Calculated properties

According to r²SCAN, Sc5SiSe4S (C2/m) (-2% biaxial strain in the (001) plane) has an atomic volume of 21.0 Å3/atom. According to r²SCAN, In3ScC3 (P6_3/mmc) has an atomic volume of 15.5 Å3/atom. At the MACE-MPA-0 (machine-learned potential) level, tetragonal Mo2B (I4/mcm) (+1.5% biaxial strain in the (100) plane) shows an atomic volume of 12.2 Å3/atom. Experiment gives unstrained Mo2B (I4/mcm) a volume of 12.15 Å³/atom (diffraction). According to r²SCAN, Ge4SiC (P3m1) (at 10 GPa) has an atomic volume of 16.8 Å3/atom. According to optB88-vdW, Mg3Zn2CdSe3Te3 (Cm) has an atomic volume of 29.1 Å3/atom. At the rigid-ion Morse (force field) level, BaLi2SiO4 (I-42m) (biaxially strained by +1% in the (100) plane) shows an atomic volume of 12.5 Å3/atom. In the lab, unstrained BaLi2SiO4 (P63cm) shows a volume of 12.55 Å³/atom (298 K, diffraction). At the GGA-PBEsol level, AlMn3 (P4/mmm) shows an atomic volume of 11.0 Å3/atom. According to GGA-PBEsol, NbO2 (I4_1/amd) has an atomic volume of 11.6 Å3/atom. Experimentally, NbO2 (I41/a) has a volume of 11.72 Å³/atom (diffraction). According to r²SCAN, Al4Cu2Rh (Cmmm) has an atomic volume of 14.3 Å3/atom. According to r2SCAN+D3(BJ), TaHf2Se6 (C2/m) has an atomic volume of 24.5 Å3/atom. At the SevenNet-l3i5+D3(BJ) (machine-learned potential) level, C22H12N2O2S (P-1) (pressure: 2 GPa) (remark: doubtful: it relaxed to a cell whose proportions differ from the given one's by over 8%) shows an atomic volume of 8.3 Å3/atom. Experiment gives C22H12N2O2S (P-1) at ambient pressure a volume of 10.21 Å³/atom (173 K, diffraction). At the HSE level, Al4RuRh2 (R3m) (biaxially strained by +2% in the (0001) plane) shows an atomic volume of 14.8 Å3/atom. At the r2SCAN+D3(BJ) level, BNH2 (P43212) (at 0.5 GPa) shows an atomic volume of 8.7 Å3/atom. As measured, BNH2 (P43212) at ambient pressure has a volume of 10.14 Å³/atom (diffraction). According to HSE06+D3(BJ), C8H8O2Te2 (P-1) has an atomic volume of 11.7 Å3/atom. At the rVV10 level, C3HClTe3 (P2_1/c) (pressure: 4 GPa) shows an atomic volume of 19.7 Å3/atom. At the GGA-PBEsol level, Pd7Rh2 (Fmmm) shows an atomic volume of 14.4 Å3/atom. At the SevenNet-l3i5 (machine-learned potential) level, Ca5BaO6 (C2/m) (biaxially strained by +1.5% in the (001) plane) shows an atomic volume of 15.9 Å3/atom. At the GGA-PBEsol level, SnV (P6/mmm) (biaxially strained by -1% in the (10-10) plane) shows an atomic volume of 19.0 Å3/atom. At the r²SCAN level, SnIn2Pd4Sb (Pm) shows an atomic volume of 19.4 Å3/atom. At the optB88-vdW level, ZnCa (Cmcm) shows an atomic volume of 24.8 Å3/atom. According to r²SCAN, Ga2Co4TaMg (P4/mmm) (uniaxially strained by +1.5% along [110]) has an atomic volume of 12.6 Å3/atom. According to r²SCAN, Al4PtCo2Ir (R-3m) has an atomic volume of 12.9 Å3/atom. At the r²SCAN level, GaBAs2 (Pmc21) shows an atomic volume of 17.9 Å3/atom. According to GGA-PBEsol, CrMnHfO6 (P312) has an atomic volume of 10.2 Å3/atom. At the r²SCAN level, langasite-type SnGa5La3O14 shows an atomic volume of 13.4 Å3/atom. Experimentally, SnGa5La3O14 (P321) has a volume of 13.19 Å³/atom (diffraction). At the r²SCAN level, PtIrSr2O6 (P-3m1) shows an atomic volume of 14.1 Å3/atom. According to GGA-PBEsol, ordered LaCuZn0.5Cd0.5 (P-3m1) has an atomic volume of 21.5 Å3/atom. According to MS0, FeGe2 (P4/mmm) (ferromagnetic (100) sheets with alternating magnetization) has an atomic volume of 14.4 Å3/atom. At the PBEsol+D3(BJ) level, Bi2InO4F (C2/m) (-1.6% biaxial strain in the (001) plane) shows an atomic volume of 13.5 Å3/atom. According to PET-OMAD-S (machine-learned potential), Ni3Te4 (R-3m) (pressure: 20 GPa) has an atomic volume of 16.9 Å3/atom. According to HSE, ordered Ta0.5Nb1.5NiSi2 (Cm) has an atomic volume of 14.0 Å3/atom. At the SG4 level, β-Sn (I4_1/amd) (uniaxially strained by -1.2% along [001]) shows an atomic volume of 26.5 Å3/atom. Experiment gives unstrained Sn (I41/amd) a volume of 27.05 Å³/atom (diffraction).